Within vdW-DF-cx, SrPb2O2Cl2 (C2/m) is found to have a volume of 24.3 Å3/atom. Within DFT-r2SCAN, BaRuN (P4_2/mmc) is found to have a volume of 20.9 Å3/atom. PbZnTe2 (P-4m2) was studied in LAK (remark: doubtful: it includes the strain energy of another functional's geometry), where its heat of formation equals -0.41 eV atom⁻¹. Within HISS, VRh (Cmmm) (+3% isotropic strain within the (100) plane) (remark: without LO-TO splitting) is found to have a highest optical phonon frequency at Γ of 362 1/cm. Within GFN1-xTB (tight binding), PdAg7 (Fm-3m) is found to have a volume of 18.5 Å3/atom. Within DFT-r2SCAN, PbTaO3 (Pm-3m) is found to have a heat of formation of -2.22 eV atom⁻¹. L12 Pt3Ni was studied in MEAM (force field), where its volume equals 14.1 Å3/atom. Mg2AgPtSb2 (P-4m2) was studied in DFT-HSE06 (remark: doubtful: it includes the strain energy of another functional's geometry), where its mixing energy relative to MgPtSb and MgAgSb in the F-43m structure equals -6.247 meV/atom. Within DFT-HSE06, Zn4STe3 (Pmm2) is found to have a calculated smallest direct gap of 1.925 eV. Within DFT-r2SCAN, sodium tellurate(VI) (I-42m) is found to have a lowest optical phonon frequency at Γ (imaginary shown as negative) of 118.8 1/cm, a relative permittivity εr (electronic contribution, averaged over directions) of 2.245, a n_avg (long-wavelength limit, mean over directions) of 1.498 and a double refraction (ne − no) of 0.012. Within rVV10, Zr2SSe2Te (Cm) (under uniaxial strain of -0.5% in the [010] direction) (remark: without LO-TO splitting) is found to have a highest optical phonon frequency at Γ of 285 1/cm. tungsten sulfide selenide (P-3m1) ((4+4) SL) was studied in r2SCAN+D3(BJ), where its κl,avg (300 K) equals 71.28 W m⁻¹ K⁻¹, its in-plane (⊥ c) lattice thermal conductivity at 300 K equals 106.2 W m⁻¹ K⁻¹ and its directionally averaged lattice thermal conductivity at 300 K without isotope scattering equals 89.19 W m⁻¹ K⁻¹. iron pernitride (Pnnm) was studied in SCAN+rVV10 (remark: doubtful: it relaxed to a cell whose proportions differ from the given one's by over 8%), where its volume equals 8.0 Å3/atom. Within DFT-HSE06, Lu3NbN4 (Cmmm) is found to have a heat of formation of -1.66 eV atom⁻¹. Within DFT-PBEsol, CaHgBr2 (R-3m) is found to have a lowest optical phonon frequency at Γ (imaginary shown as negative) of 14.81 1/cm, a relative permittivity εr (electronic contribution, averaged over directions) of 3.599, a n_avg (long-wavelength limit, mean over directions) of 1.897 and a double refraction (ne − no) of -0.056. WSi (P4/nmm) (under uniaxial strain of -1% in the [100] direction) was studied in DFT-PBEsol, where its lowest optical phonon frequency at Γ (imaginary shown as negative) equals 171.7 1/cm. Within r2SCAN+D3(BJ), AlBr2 (C2/m) (remark: doubtful: it relaxed to a cell whose proportions differ from the given one's by over 8%) is found to have a volume of 32.2 Å3/atom. ZrReS2Te2 (P3m1) was studied in rVV10, where its heat of formation equals -0.54 eV atom⁻¹. Within PET-OMAD-S (machine-learned potential), Hf2Mo3Pt (R-3m) is found to have a volume of 17.3 Å3/atom. Ga2SeS (R3m) was studied in DD-RSH-CAM, where its calculated smallest direct gap equals 2.509 eV. Zn5STe4 (R3m) (+3.38% shear strain between [11-20] and [0001]) was studied in DFT-r2SCAN (remark: without LO-TO splitting), where its highest optical phonon frequency at Γ equals 306 1/cm. Zr2TaSiC4 (P3m1) was studied in DFT-r2SCAN, where its lowest optical phonon frequency at Γ (imaginary shown as negative) equals 58.67 1/cm. Within DFT-r2SCAN, In3GaSb2As2 (P3m1) is found to have a volume of 30.4 Å3/atom. Within MS1, FrAuSe (Cmcm) is found to have a conduction-band effective mass of 0.25 m0. CrAu4 (C2/m) (+1.5% isotropic strain within the (001) plane) was studied in DFT-PBEsol, where its N(E) within ~0.4 eV of EF equals 0.485 states/eV per atom, its frequency of the highest optical mode at Γ in the computed cell equals 190.6 1/cm, its maximum site-projected spin moment equals 3.568 μ_B, its strain energy equals 3.739 meV/atom and its mean in-plane stress σ∥ (positive = tensile) equals 2.510 GPa. Experiment gives unstrained CrAu4 (Au4X structure, I4/m) an ordered moment of 3.2 μB (for Cr, literature magnetic measurement). Within TM, La6As2SbBi3 (C2/m) (remark: doubtful: it includes the strain energy of another functional's geometry) is found to have a heat of formation of -1.27 eV atom⁻¹. Ca2CdIBr5 (Cm) (+1.2% uniaxial strain along [010]) was studied in HSE06+D3(BJ), where its volume equals 31.4 Å3/atom. Within OFR2, Sr2Au2GeSi (P4mm) (remark: doubtful: it includes the strain energy of another functional's geometry) is found to have a heat of formation of -0.50 eV atom⁻¹. Within M06-SX, trilead tetraoxide (Pbam) (+1.5% biaxial strain in (100), no Poisson relaxation) is found to have a calculated smallest direct gap of 2.874 eV. Within HSE06+D3, HfBr4 (P2/c) is found to have a ρ of 4.808 g/cm3, a mean NN distance of 2.522 Å, a unit cell dimension a of 6.842 Å, a cell length b of 8.034 Å, a unit-cell parameter c of 6.569 Å and a lattice parameter β (conventional cell) of 107.7 °. Experimentally, HfBr4 (cubic, Pa-3) has a density of 4.9 g/cm³. Sm2SbO2 (I4/mmm) was studied in DFT-r2SCAN, where its heat of formation equals -2.62 eV atom⁻¹. Within MACE-MPA-0+D3(BJ) (machine-learned potential), GaBNAs (P-6m2) (at a pressure of 1 GPa) (remark: doubtful: it relaxed to a cell whose proportions differ from the given one's by over 8%) is found to have a volume of 14.7 Å3/atom.